crystal, space group, case, method, remark, result, experimental value
WMoS3Te, Cm, "sheet, 2 layers", HSE06@PBE, -, calculated E_g^dir 0.983 eV, -
CsTl2NbTe4, I-42m, "(001) surface, 4.5 Å film", r2SCAN+D3(BJ), -, calculated E_g^dir 2.184 eV, -
HgZn4S3Te2, R3m, "(11-20) surface, 4.1 Å film", HSE06, -, calculated E_g^dir 3.126 eV, -
rhombohedral ordered Mg₀.₂₅Hg₀.₇₅S₀.₇₅Se₀.₂₅, R3m, -, HISS+SOC, -, calculated E_g^dir 0.700 eV, -
tetragonal LaOAt, P4/nmm, "two-dimensional crystal, thickness of 2 layers", HSE06+D3, -, calculated E_g^dir 4.355 eV, -
monoclinic TiSc₄O₄Se₄, C2/m, -, HSE06, -, calculated E_g^dir 0.790 eV, -
orthorhombic Au₂BaGeTe₄, I222, "(010) slab, 11.9 Å slab", HSE06, -, calculated E_g^dir 1.401 eV, -
A-type Y₂O₃, P3̄m1, "(101̄1) slab, 22.1 Å slab", HSE06, -, calculated E_g^dir 1.389 eV, bulk Y2O3 (Ia-3): band gap = 5.6 eV (approximate value)
CaCuSb, P63/mmc, "(11-20) surface, 6.6 Å film", HSE03+SOC, -, calculated E_g^dir 0.959 eV, -
tetragonal Al₂CaTe₄, I422, -, HSE06, -, calculated E_g^dir 2.179 eV, -
triclinic LiCl₂, P1̄, "(100) slab, 14.0 Å slab", HISS, -, calculated E_g^dir 5.114 eV, -
monoclinic ZnSnS₂, Cm, "two-dimensional crystal, 1L", HSE06+D3, -, calculated E_g^dir 3.154 eV, -
orthorhombic GeO₂, Pna2₁, "(010) slab, 10.8 Å slab", HSEsol, -, calculated E_g^dir 4.033 eV, "bulk GeO2 (rutile, P42/mnm): band gap = 4.68 eV"
tetragonal ordered GaAs₀.₈Sb₀.₂, I4̄m2, "(100) slab, 4.1 Å slab", HSE06, -, calculated E_g^dir 1.657 eV, -
YTlSeTe, P-6m2, -, HSE06, -, calculated E_g^dir 2.544 eV; harmonic mean of the directional hole effective masses 0.248 m₀, -
Mg2ZnSSe2, Cmc21, "(100) surface, 12.3 Å film", HSE06, -, calculated E_g^dir 3.629 eV, -
monoclinic ordered WSe₁.₅Te₀.₅, P2/m, "two-dimensional crystal, 1L", sX-LDA, -, calculated E_g^dir 1.628 eV, -
RbMgSbBr6, P312, "(11-20) surface, 3.5 Å film", HSE06, doubtful: the cell's symmetry or starting geometry may have kept it from a lower structure, calculated E_g^dir 2.865 eV, -
tetragonal MgCaSi₂P₄, I4̄, -, HSE06, -, calculated E_g^dir 1.761 eV; harmonic mean of the directional hole effective masses 0.466 m₀, -
triclinic SbAlTe₃, P1̄, "(001) slab, 21.5 Å slab", N12-SX, -, calculated E_g^dir 0.361 eV, -
monoclinic V₂MgO₂F₈, C2/m, -, LDA, -, calculated E_g^dir 3.335 eV, -
tetragonal Al₂SrTe₄, P4/nbm, -, HSE06, -, calculated E_g^dir 2.184 eV, -
rhombohedral PbLi₂Na₂Sb₂, R3̄m, "(0001) slab, 8.4 Å slab", HSE06, -, calculated E_g^dir 1.255 eV, -
Hf2ZrSnS8, C2/m, "sheet, 1 layer", r2SCAN+D3(BJ)-ATM+SOC, -, calculated E_g^dir 1.589 eV, -
Ti2SnO6, P-31m, "(10-10) surface, 13.0 Å film", r2SCAN+D3(BJ)-ATM, -, calculated E_g^dir 2.409 eV, -
tetragonal Al₂GaP₂Sb, I4̄m2, "(100) slab, 8.0 Å slab", WC, -, calculated E_g^dir 0.851 eV, -
rhombohedral AlAgSe₂, R3̄m, "(101̄0) slab, 6.4 Å slab", HSE06, -, calculated E_g^dir 0.748 eV, bulk AlAgSe2 (I-42d): band gap = 2.55 eV
orthorhombic ordered GeS₀.₂₅Se₀.₇₅, Cmc2₁, -, r2SCAN+rVV10, -, calculated E_g^dir 1.066 eV, -
tetragonal AlGaBaTe₄, P4/nbm, "(100) slab, 4.2 Å slab", HSE06, -, calculated E_g^dir 2.655 eV, -
orthorhombic Pb₄SrSe₅, Immm, -, HSEsol, -, calculated E_g^dir 1.331 eV, -
monoclinic Bi₅Sb₇, Cm, "(010) slab, 6.6 Å slab", HSE06, -, calculated E_g^dir 0.734 eV, -
Cu2HgSiS2Se2, Fmm2, "(110) surface, 13.9 Å film", PBEsol, doubtful: the gap is so narrow that the bands may be crossed or inverted, calculated E_g^dir 0.150 eV, -